DFT results

Crystal & Symmetry & measured & Functional & Average volume per atom [Å3/atom] \\
\hline
InCrSe3 & R3m & - & r2SCAN+rVV10 & 22.9 \\
KTi2F6 & P-1 & - & r2SCAN+U & 14.9 \\
Cs2Ba3GeCl4 & Cmmm & - & HSEsol & 31.5 \\
ReCrO$_5$ & P4/n & - & DFT (r2SCAN) & 12.3 \\
RbCoMnS3 & C2221 & - & DFT (r2SCAN) & 24.2 \\
Nb$_2$MgO$_4$ & Pnnm & - & DFT-PBE & 11.4 \\
CaB2C6 & P6/mmm & - & DFT (r2SCAN) & 11.5 \\
sodium tantalate & Fd$\bar{3}$m & NaTaO3 (Pnma): volume 12.54 Å³/atom (diffraction) & DFT (r2SCAN) & 14.1 \\
Rb3Mo2I9 & R3m & - & r2SCAN+rVV10 & 40.0 \\
CoFeTiGe & R$\bar{3}$m & - & DFT (r2SCAN) & 12.2 \\
Na2LiAlF6 & Fm-3m & Na2LiAlF6 (P21/c): volume 10.63 Å³/atom (293 K, diffraction) & DFT (r2SCAN) & 10.5 \\
indium monosulfide & C2/m & InS (Pnnm): volume 23.29 Å³/atom (diffraction) & DFT-PBE & 28.2 \\